First-principles data

Hf4ZrSSe9 (P3m1), V(Hf)^0 center (site 1 of 4), 45-atom cell; DFT (LDA); largest local magnetic moment (spin contribution): 0.005 μ_B
cubic perovskite SrSiO3, In(Sr) center, 1 in 8; DFT-r2SCAN; unit cell dimension a: 3.655 Å; average bond length at the dopant site (12 nearest neighbors): 2.583 Å; volumetric strain based on volume per atom: -0.221 %
ThSe (Pm-3m), (110) surface, 20.4 Å film; r2SCAN+SOC; surface energy: 1.1 J m-2
FePdAl2 (110) surface (P4/mmm), 6.2 Å film; DFT-r2SCAN; calculated energy gap: 0.0 eV
WPd12 (Im-3), W(Pd)^0 center, 26-atom cell, W-rich; DFT-HSE06 (remark: doubtful: it includes the strain energy of another functional's geometry); formation energy: 0.1 eV
Sc2Pd2Ag (P4/mbm), neutral Sc-on-Ag antisite, 30-atom cell; optB88-vdW; density of electronic states g(E) within roughly 0.4 eV on either side of the Fermi level: 0.733 states/eV per atom
MgHf4InC2 (P-6m2), Sn substituting for In, 1 in 4; r2SCAN+SOC (remark: doubtful: it includes the strain energy of another functional's geometry); substitutional energy: -0.2 eV
SrPdRuGe2 (I-4m2), (100) surface, 8.4 Å film; optB88-vdW; work function: 4.0 eV
Hf2SSe3 (P2_1/m), isolated sheet, 1 layer; HSE06+D3(BJ); calculated energy gap: 1.5 eV [measured: bulk Hf2SSe3 (alloy, P-3m1): band gap = 1.35 eV (300 K, optical absorption edge)]
LiMgBN2 (I-4m2), Mg(i)^0 center, 45-atom cell; DFT-r2SCAN; largest displacement of a host atom: 3.394 Å
Ir2RhCo3 (P3m1), (11-20) surface, 3.9 Å film; vdW-DF-C09; density of electronic states g(E) within roughly 0.2 eV on either side of the Fermi level: 1.551 states/eV per atom; spin polarization near EF: -25.96 %; largest local magnetic moment (spin contribution): 1.887 μ_B
CdTe (Pbca), (010) surface, 9.2 Å film; DFT (LDA) (remark: doubtful: it includes the strain energy of another functional's geometry); surface energy: 0.2 J m-2
HfTiC2 (P4/nmm), V(C)^0 center (next to 1 Hf and 5 Ti), 32-atom cell, from the pure elements; DFT-r2SCAN; formation energy: 1.3 eV
MgAg2Sn (P4/mmm), Al(Sn) center, 1 in 8; HSE12s; density of electronic states g(E) within roughly 0.4 eV on either side of the Fermi level: 0.261 states/eV per atom
Fe6B2Si (Immm), Si(B)^0 center (9-fold site), 36-atom cell, from the pure elements; DFT-r2SCAN (remark: doubtful: it includes the strain energy of another functional's geometry); formation energy: 2.3 eV
ZrB2 (P-3m1), Na substituting for Zr, 1 in 18; DFT-PBEsol; substitutional energy: 5.0 eV